Computed values

compound & space group & case & functional & theoretical band gap [eV] & expt. \\
\hline
α-GeTe & - & +2.25% [0001]/[1-100] shear strain & mTASK & 0.64 & unstrained GeTe (R3m): optical gap 0.5 eV \\
Cu2HgIn2S5 & Cm & - & HSE & 0.81 & - \\
BeCuAgGeSe4 & I-4 & - & HSE & 0.81 & - \\
ordered Ba0.2Ca0.8O & C2/m & - & GGA-PBEsol & 3.03 & - \\
NbVO5 & Pmn21 & - & DD-r2SCANH & 3.79 & - \\
NbZn & P4/mmm & - & HSE & 0.00 & - \\
Al7P5As2 & R3m & - & GW (G0W0 from r2SCAN) & 1.96 & - \\
MgGeAs2O8 & C2/m & with the lattice vectors of MgGeP2O8 & DFT-LDA & 2.45 & - \\
MgAs2 & I4122 & pressurized to 3 GPa & DFT-LDA & 0.73 & - \\
TaNbCo4Al6 & I4/mmm & with the lattice vectors of TaNbRh4Al6 & HSE & 0.00 & - \\
fluorite-type LuH2 & Fm-3m & - & HISS & 0.00 & band gap 0 eV (cubic fluorite, metallic, no gap) \\
Y3NiIn2Al3 & P-62m & - & TM & 0.00 & - \\
trigonal LiNbO3 & - & -1.2% strain applied along the [0001] axis & DD-r2SCANH & 5.70 & unstrained LiNbO3 (ferroelectric, congruent, R3c): optical gap 3.94 eV (UV-VIS absorption) \\
Li2O & P42/mnm & -2.4% biaxial strain in the (110) plane & r2SCAN+D3(BJ)-ATM & 4.14 & unstrained Li2O (Fm-3m): band gap 8.0 eV (single crystal) \\
CdZn2S3 & Cc & - & MS-B86bl & 2.05 & - \\
RbNa2H3 & Immm & under uniaxial strain of +1.5% in the [001] direction, other dimensions fixed & GGA-PBEsol & 2.93 & - \\
zinc-blende AlN & - & - & GW (G0W0 from r2SCAN) & 5.03 & band gap 5.4 eV (zincblende, 0 K) \\
Fe2Pd4CuPt & Cmmm & at 4 GPa & AM05 & 0.00 & - \\
GaAlB2N4 & Amm2 & -1.6% isotropic strain within the (001) plane & mBJ & 4.33 & - \\
Ca2ZrSnN4 & P2/m & pressurized to 6 GPa & HSE12s & 2.36 & - \\
TaV2N3 & R32 & with the lattice vectors of TaW2N3 & LDA (VWN) & 0.00 & - \\
TiIrGe & P-6m2 & -1.5% strain applied along the [0001] axis & HSE & 0.00 & unstrained TiIrGe (Pnma): band gap 0 eV (a metal, no gap) \\
TaCu & P4/nmm & - & HSE & 0.00 & - \\
Sr2LaFe2RuO9 & P-3m1 & - & LDA+U & 0.00 & - \\